Benchmark for Li2RuO3 (P21/m)

Band gap. Calculations give 0.00 eV with r²SCAN. In the lab it is 0.11 eV (monoclinic dimerized honeycomb (valence bond crystal), single crystal, 300 K, infrared reflectance with Tauc-Lorentz fit).